Simulation summary

[r2SCAN with independent particles and HSE06's gap, where absorption reaches 1 per μm] chalcopyrite GaCuSe2, single point on the r2SCAN geometry: calculated Eg^opt = 1.44 eV [expt.: band gap = 1.68 eV (chalcopyrite)]
[PBE0] orthorhombic Sb2S3: bulk modulus B0 = 17 GPa [expt.: bulk modulus = 26.9 GPa]
[revPBE] half-Heusler SnPtMn (F-43m): magnetic moment per atom = 1.26 μ_B/atom [expt.: saturation moment per atom = 1.17 μB (C1b)]
[optB86b-vdW] C15 HfV2 (Fd-3m): V/N = 15.9 Å³/atom [expt.: volume = 16.54 Å³/atom (diffraction)]
[PBE+D3] CuCs2Cl4 (Pnma): cell length a = 9.814 Å, lattice parameter b = 7.602 Å, cell length c = 12.280 Å [expt.: a = 9.65, b = 7.48, c = 12.26 Å (orthorhombic, single crystal, 0.3 K, Pnma setting, diffraction, on the paper's own axes)]
[DFT (r2SCAN)] Os2Si3 (Pbcn): formation enthalpy = -0.46 eV/atom [expt.: formation enthalpy = -49.5 kcal/mol (298 K)]
[r2SCAN+rVV10] cubic TiC: V/N = 10.1 Å³/atom [expt.: volume = 10.13 Å³/atom (diffraction)]
[revPBE+D3] CsCl-type GaRu: formation enthalpy = -0.37 eV/atom [expt.: formation enthalpy = -70.8 kJ/mol, or -0.367 eV per atom (give or take 0.024, by direct synthesis calorimetry)]
[evGW0] zinc blende CdTe (F-43m), r2SCAN+rVV10 optimized structure: calculated band gap = 1.89 eV [expt.: band gap = 1.45 eV (298 K)]
[optB88-vdW] cotunnite-type PbBr2 (Pnma): V/N = 31.0 Å³/atom [expt.: volume = 30.34 Å³/atom (diffraction)]
[HISS] sulvanite VCu3S4 (P-43m), single point on the r2SCAN geometry: calculated band gap = 2.37 eV [expt.: band gap = 1.3 eV (infrared absorption edge)]
[RPBE] Nowotny–Juza CdLiP: cell length a = 6.198 Å [expt.: a = 6.096 Å (MgAgAs type)]
[DFT-PBEsol] Heusler Ru2MnSi (Fm-3m): V/N = 12.5 Å³/atom
[vdW-DF3-opt2] uvarovite (Cr2Ca3Si3O12): V/N = 10.8 Å³/atom [expt.: volume = 10.79 Å³/atom (diffraction)]
[optB88-vdW] TiMgLa2O6 (P21/c): V/N = 12.3 Å³/atom [expt.: volume = 12.10 Å³/atom (diffraction)]
[r2SCAN0] Gd(NO3)(OH)2 (P21): cell length a = 6.305 Å, lattice parameter b = 3.717 Å, cell length c = 7.702 Å, beta = 96.72 degrees
[hybrid DFT (HSE06)] wurtzite InN: formation enthalpy = 0.05 eV/atom [expt.: formation enthalpy = -0.0912 eV/atom (wurtzite, 298 K)]
[HSEsol] Hf2SnC MAX phase (P63/mmc): bulk modulus B0 = 157 GPa [expt.: bulk modulus = 169 GPa (211 MAX phase, hexagonal, powder, 300 K, high-pressure energy-dispersive XRD in DAC)]
[r2SCAN0] PtYSb (F-43m): cell length a = 6.549 Å [expt.: a = 6.532 Å (powder)]
[DFT (LDA)] CdTl4I6 (P4/mnc): V/N = 33.2 Å³/atom [expt.: volume = 37.20 Å³/atom (293 K, diffraction)]
[PBE+D3] C15 Pt2Ce: formation enthalpy = -0.96 eV/atom
[DFT (r2SCAN)] Fe2As (P4/nmm): spin magnetic moment of Fe = 2.94 μ_B [expt.: ordered moment = 2.05 μB (Cu2Sb type, for Fe, M(II) site)]
[CAM-B3LYP] α-MnS (Fm-3m), single point on the r2SCAN geometry: calculated band gap = 5.69 eV
[r2SCAN+rVV10] YNiAl (P-62m): formation enthalpy = -0.58 eV/atom